Simulation summary

PdNi$_{2}$ [Immm, No. 71] (+1.5% strain applied along the [001] axis) was studied in MACE-MPA-0 (machine-learned potential), where its atomic volume equals 12.6 Å3/atom.
Within rev-vdW-DF2, Sb$_{2}$IrCoO$_{6}$ [P4mm, No. 99] is found to have an atomic volume of 12.6 Å3/atom.
Within DFT-LDA, Sr$_{2}$ZrRuO$_{6}$ [P4/mcc, No. 124] is found to have an atomic volume of 12.5 Å3/atom.
Within GGA-PBEsol, ReO3-type tungsten trioxide ((001) biaxial strain, ε = -1.5%) is found to have an atomic volume of 13.3 Å3/atom. In the lab, unstrained WO3 (P21/c) shows a volume of 13.22 Å³/atom (diffraction).
HgZnS$_{2}$ [P3m1, No. 156] (+1.5% strain applied along the [11-20] axis) was studied in Stillinger-Weber (force field), where its atomic volume equals 22.4 Å3/atom.
Within RPBE, HgCd$_{2}$S$_{2}$Se [P3m1, No. 156] is found to have an atomic volume of 28.7 Å3/atom.
CaB$_{2}$PtO$_{6}$ [R-3, No. 148] was studied in GGA-PBE, where its atomic volume equals 11.0 Å3/atom.
Within CHGNet 0.3.0 (machine-learned potential), MnFe$_{3}$Ni$_{4}$ [P2/m, No. 10] ((001) biaxial strain, ε = +0.75%) is found to have an atomic volume of 11.4 Å3/atom.
PbAl2HfO6 [Imm2] was studied in GGA-PBEsol, where its atomic volume equals 10.4 Å3/atom.
Within revPBE, NiFe [Pm-3m, No. 221] is found to have an atomic volume of 11.9 Å3/atom. When NiFe (P4/mmm) is measured, the volume is 11.49 Å³/atom (diffraction).
AgPbLaTeO$_{6}$ [F-43m, No. 216] was studied in r²SCAN, where its atomic volume equals 14.3 Å3/atom.
PtFe [C2/m, No. 12] was studied in GGA-PBEsol, where its atomic volume equals 13.4 Å3/atom. In experiments on PtFe (P4/mmm), the volume is 13.70 Å³/atom (diffraction).